First-principles data

r2SCAN predicts that Cd$_{3}$In$_{2}$Se$_{6}$ [R3] has a mean atomic volume of 29.6 A^3/atom.

r2SCAN predicts that TiNb$_{5}$C$_{5}$ [C2/m] has a mean atomic volume of 11.9 A^3/atom.

r²SCAN+rVV10 predicts that Cu$_{16}$Cd$_{8}$Sn$_{7}$MoTe$_{32}$ [I-42m] has a mean atomic volume of 29.5 A^3/atom.

r²SCAN+U gives Ca$_{8}$Cr$_{7}$SbF$_{40}$ [P-1] a mean atomic volume of 14.5 A^3/atom.

r2SCAN gives Zr$_{6}$RuO [Pmc2$_{1}$] a mean atomic volume of 19.7 A^3/atom.

vdW-DF-cx gives BiGeTe$_{3}$ [P-31m] a mean atomic volume of 32.8 A^3/atom.

r2SCAN gives Ac$_{2}$InTe [Cmcm] a mean atomic volume of 37.4 A^3/atom.

r2SCAN gives Ta$_{2}$Co [I4/mcm] a mean atomic volume of 15.3 A^3/atom. In the lab, it shows a volume of 15.49 Å³/atom (diffraction).

r²SCAN+rVV10 gives AgPtPS$_{2}$ [Cmc2$_{1}$] a mean atomic volume of 18.2 A^3/atom.

r²SCAN+rVV10 predicts that cadmium tetraphosphide [P2$_{1}$/c] has a mean atomic volume of 20.4 A^3/atom. In the lab, it shows a volume of 20.67 Å³/atom (diffraction).

r²SCAN+rVV10 predicts that K2WO4 [Pnma] has a mean atomic volume of 18.3 A^3/atom. As measured, K2WO4 (C2/m) has a volume of 18.36 Å³/atom (diffraction).

r2SCAN predicts that olivine-type cadmium orthogermanate has a mean atomic volume of 13.8 A^3/atom. In experiments on Cd2GeO4 (Pnma), the volume is 13.54 Å³/atom (diffraction).